DFT results

lanthanum indium oxide (La₃InO₆) (space group P2₁/c, monoclinic) | r2SCAN | shear modulus 45 GPa | Young's modulus 121 GPa
TiMgGe₃O₉ (space group P1̄, triclinic) | r2SCAN | shear modulus 112 GPa | Young's modulus 284 GPa
NbHf₃Si₄As₄ (space group C2/m, monoclinic) | r2SCAN | shear modulus 90 GPa | Young's modulus 221 GPa
intermetallic Ta₄Ir₅Ga (space group P2/m, monoclinic) | r2SCAN | shear modulus 93 GPa | Young's modulus 250 GPa
Cd4SeS3 (space group Pmn21) | r²SCAN+rVV10 | shear modulus 15 GPa | Young's modulus 42 GPa
Cr3B5 (space group P-62m) | r2SCAN | shear modulus 239 GPa | Young's modulus 566 GPa
intermetallic LaPb₇ (space group P4/mmm, tetragonal) | r2SCAN | shear modulus 14 GPa | Young's modulus 39 GPa
IrB2 (space group C2/m) | r2SCAN | shear modulus 120 GPa | Young's modulus 317 GPa
platinum aluminum silicide (Pt₅AlSi) (space group P4/mmm, tetragonal) | r2SCAN | shear modulus 93 GPa | Young's modulus 246 GPa
tin sulfide (SnS₂) (space group Fd3̄m, cubic) | r²SCAN+rVV10 | shear modulus 31 GPa | Young's modulus 77 GPa
intermetallic VMoTc₂ (space group Fm3̄m, cubic) | r2SCAN | shear modulus 128 GPa | Young's modulus 332 GPa
intermetallic VNi (space group Pmm2, orthorhombic) | r2SCAN | shear modulus 63 GPa | Young's modulus 170 GPa
Nb₂₀ScGdLi₂O₃₂ (space group P1, triclinic) | r2SCAN | shear modulus 57 GPa | Young's modulus 149 GPa
Rb2Sc6S9 (space group P-31m) | r2SCAN | shear modulus 24 GPa | Young's modulus 59 GPa
OsFeSc₄CsTe₂ (space group P4/mmm, tetragonal) | r2SCAN | shear modulus 24 GPa | Young's modulus 59 GPa
aluminum vanadium oxide (Al₂V₄O₁₃) (space group P1̄, triclinic) | r2SCAN | shear modulus 46 GPa | Young's modulus 112 GPa
NbTeSeBr₂ (space group P1̄, triclinic) | r²SCAN+D4 | shear modulus 13 GPa | Young's modulus 33 GPa
W₂HfBaK₂O₉ (space group P3m1, trigonal) | r2SCAN | shear modulus 120 GPa | Young's modulus 299 GPa
cobalt beryllium silicide (Co₂BeSi) (space group Fm3̄m, cubic) | r2SCAN | shear modulus 137 GPa | Young's modulus 346 GPa
TaIr7 (space group Fm-3m) | r2SCAN | shear modulus 228 GPa | Young's modulus 564 GPa
AlMgNdGeTe₂ (space group R3̄m, rhombohedral) | r2SCAN | shear modulus 18 GPa | Young's modulus 45 GPa
barium vanadium oxide (Ba₃V₂O₇) (space group I4/mmm, tetragonal) | r²SCAN+U | shear modulus 61 GPa | Young's modulus 155 GPa
GaPHCl (space group P3̄m1, trigonal) | r²SCAN+rVV10 | shear modulus 14 GPa | Young's modulus 36 GPa
scandium hafnium boride (Sc₃HfB₆) (space group Amm2, orthorhombic) | r2SCAN | shear modulus 165 GPa | Young's modulus 377 GPa
intermetallic TiTaW₂ (space group Fm3̄m, cubic) | r2SCAN | shear modulus 83 GPa | Young's modulus 222 GPa
CsGa(SO4)2 (space group P-3) | r²SCAN+rVV10 | shear modulus 29 GPa | Young's modulus 68 GPa
potassium lanthanum nickel silicide (KLaNi₄Si₄) (space group P4/mmm, tetragonal) | r2SCAN | shear modulus 33 GPa | Young's modulus 77 GPa
intermetallic NiCu₂In₄Sn₂ (space group P3̄m1, trigonal) | PBEsol | shear modulus 32 GPa | Young's modulus 85 GPa
magnesium aluminum boride (Mg₂AlB₂) (space group Cmmm, orthorhombic) | r2SCAN | shear modulus 81 GPa | Young's modulus 190 GPa
GaCuSrBaO₃Se (space group P4/nmm, tetragonal) | r²SCAN+rVV10 | shear modulus 50 GPa | Young's modulus 128 GPa
intermetallic Cu₃Sn (space group P6₃/mmc, hexagonal) | r²SCAN+rVV10 | shear modulus 49 GPa | Young's modulus 131 GPa; vs expt.: Cu3Sn (Cmcm): Young's modulus = 123.2 GPa (by the pulse-echo method); Cu3Sn (Pmmn): shear modulus = 46.7 GPa (ultrasonic pulse-echo)
cesium gold tin telluride (CsAuSn₁₅Te₁₅) (space group P1, triclinic) | r²SCAN+rVV10 | shear modulus 17 GPa | Young's modulus 44 GPa